Simulation summary

tetragonal Tl4CdI6 (P4/mnc, tetragonal) by HSE06 -> calculated band gap 2.91 eV [lab value: band gap = 2.8 eV]
orthorhombic Ba2BiInSe5 (Cmc2_1, orthorhombic), after r2SCAN+rVV10 structural relaxation by HSE06 with spin-orbit coupling -> calculated band gap 1.64 eV [lab value: optical gap = 1.4 eV (powder, 298 K, diffuse reflectance)]
β-lithium gallate by PBEsol -> calculated band gap 3.27 eV [lab value: band gap = 5.2 eV]
cubic magnesium sulfide (F-43m, cubic), structure from r2SCAN relaxation by HLE17 -> calculated band gap 4.70 eV
KBH4 (P42/nmc) by HSE06 -> calculated band gap 7.42 eV
orthorhombic BaTm2ZnO5 (Pnma, orthorhombic) by HSE06+D3 (remark: 4f levels left out) -> calculated band gap 4.78 eV
cubic cesium silver bismuth bromide, after r2SCAN+rVV10 structural relaxation by r2SCAN0 -> calculated band gap 2.97 eV [lab value: band gap = 1.9 eV (double perovskite)]
orthorhombic BaHgSe2 (Pmc2_1, orthorhombic) by PBE0 -> calculated band gap 2.21 eV [lab value: band gap = 1.56 eV (optical diffuse reflectance spectroscopy)]
chalcopyrite copper gallium telluride (I-42d, tetragonal) by HSE06+D3 -> calculated band gap 1.58 eV [lab value: band gap = 1.18 eV (chalcopyrite)]
chalcopyrite copper indium sulfide by revTPSS -> calculated band gap 0.00 eV [lab value: band gap = 1.54 eV (chalcopyrite)]
rhombohedral antimony triiodide (R-3, rhombohedral), after r2SCAN+rVV10 structural relaxation by G0W0 from r2SCAN -> calculated band gap 3.00 eV [lab value: band gap = 2.3 eV]
TlCr5Se8 (C2/m) by vdW-DF-cx -> calculated band gap 0.28 eV